First-principles data

We ran HSE06 on ordered Ge1.5Si1.5N4 (P31c) and found that its calculated band gap is 5.17 eV. When PbCdTe2 (Imma) is calculated with PBEsol, the calculated band gap is 0.00 eV. We ran r2SCAN+rVV10 on tantalum niobium nitride (TaNb2N3) (P2/m) and found that its calculated band gap is 0.00 eV. When In2AlPAs2 (Cm) (at 8 GPa) is calculated with HSE06@PBE, the calculated band gap is 1.83 eV. When KLiTaNbO6 (R3) is calculated with HSE06@PBE, the calculated band gap is 4.51 eV. When hexagonal Mg2Ni (+2.4% biaxial (10-10) strain at constant perpendicular cell length) is calculated with revPBE, the calculated band gap is 0.00 eV. We ran HSE06@PBE on cesium hafnium sulfide (Cs2HfS3) (P21/m) (-0.75% [001] uniaxial strain) and found that its calculated band gap is 2.54 eV. We ran HSE06@PBE on 3R-InSe and found that its calculated band gap is 0.85 eV. Experiment gives it a band gap of 1.26 eV (300 K, Photoluminescence). We ran r2SCAN on tantalum sulfide (TaS) (P63/mmc) and found that its calculated band gap is 0.00 eV. We ran PBE+D3(BJ) on NbTaS4 (R3m) (at 1.5 GPa) and found that its calculated band gap is 0.00 eV. We ran PBE+rVV10L on barium tin oxide (BaSnO3) (Imma) (+1.6% [001] uniaxial strain) and found that its calculated band gap is 0.81 eV. Measurements on unstrained BaSnO3 (perovskite, Pm-3m) find a band gap of 3.1 eV. We ran PBE on orthorhombic ZnGeN2 (+2.4% biaxial (010) strain at constant perpendicular cell length) and found that its calculated band gap is 1.36 eV. As measured, unstrained ZnGeN2 (Pna21) has a band gap of 3.2 eV (powder, diffuse reflectance at room temperature). We ran PBEsol on Al4P3Bi (Amm2) and found that its calculated band gap is 0.00 eV. When BaAlGaO3Cl2 (P-62c) is calculated with PBEsol, the calculated band gap is 3.17 eV. We ran PBE0@PBE on antifluorite K2PtBr6 (shear strain of +2.4% between the [110] and [001] directions) and found that its calculated band gap is 2.78 eV. We ran RPBE on strontium lead ruthenium oxide (SrPbRu2O6) (I-42m) and found that its calculated band gap is 0.00 eV.